Computed values

1. WTiO4 [Cmmm]: PET-MAD-S 1.6 (machine-learned potential) G_VRH 89.16 GPa, isotropic Young's modulus in the Voigt–Reuss–Hill (VRH) scheme 238.1 GPa, Voigt-Reuss-Hill Poisson ratio ν_VRH 0.335, longitudinal sound velocity vl (polycrystalline) 6.888 km s⁻¹, transverse wave speed cT in a polycrystalline solid 3.428 km s⁻¹, Debye characteristic temperature from elastic data 518.3 K
2. ZrNbO₄ [P4̄m2]: PBE mean atomic volume 11.1 Å³/atom
3. Co₃Ru₄ [R3̄m]: PBE net magnetization 0.38 μ_B/atom
4. CuAu-I-type Ga₂SbAs: r²SCAN formation energy per atom -0.31 eV atom⁻¹
5. Ga4Al2P3As3 [Cm], +1% uniaxial strain along [010]: PBE me* 0.09 m_e
6. AlCl₃, two-dimensional (2D) nanosheet, +2% biaxial strain in its plane: PBEsol EA 2.41 eV
7. MnSrSbF [P4/nmm], +3% uniaxial strain along [001]: TPSS net magnetization 0.00 μ_B/atom
8. CuYLaS₄ [I4mm], at 5 GPa: PET-MAD-S 1.6 (machine-learned potential) mean atomic volume 19.3 Å³/atom
9. AlGa₂N₃ [I4̄m2]: PBEsol0 computed direct gap Eg,dir 4.211 eV [measured: AlGa2N3 (alloy, P63mc): band gap = 4.09 eV (film, photoluminescence peak)]
10. Ga₂In₂AsSb₃ [Cm], +1.5% biaxial strain in the (001) plane, other dimensions held: PBEsol nearest-neighbor distance averaged over all atoms 2.622 angstrom, shortest Ga–neighbor distance in the first coordination shell 2.491 angstrom, longest Ga bond length in the first coordination shell 2.703 angstrom
11. AgRb₅Se₃ [P6̄2m]: r2SCAN+D3(BJ) (remark: doubtful) hole effective mass mh* harmonically averaged over directions 2.678 m_e
12. spinel MgRh2O4 [Fd-3m]: HSE06 computed direct gap Eg,dir 3.203 eV
13. HfZr₂O₆ [P3̄m1], on the lattice of Zr2TiO6: r²SCAN hole effective mass mh* harmonically averaged over directions 0.704 m_e
14. W₂Ti [Fmmm]: LDA (VWN) electronic density of states near the Fermi level (within about 0.2 eV) 0.987 states/eV per atom, avg. Fermi velocity vF 4.642 10⁵ m/s
15. GaLaTe₃ [P3m1]: MACE-MPA-0+D3(BJ) (machine-learned potential) (remark: doubtful: it relaxed to a cell whose proportions differ from the given one's by over 8%) elastic stiffness constant C44 15.18 GPa, Voigt-Reuss-Hill Poisson ratio ν_VRH 0.393
16. Ni₄CaO₈ [R3̄m]: PBE mass density 4.209 g/cc, nearest-neighbor distance averaged over all atoms 1.945 angstrom, cell parameter a 5.741 angstrom, cell parameter along the c axis 16.70 angstrom, average distance from the Ni site to its 6 nearest neighbors 1.927 angstrom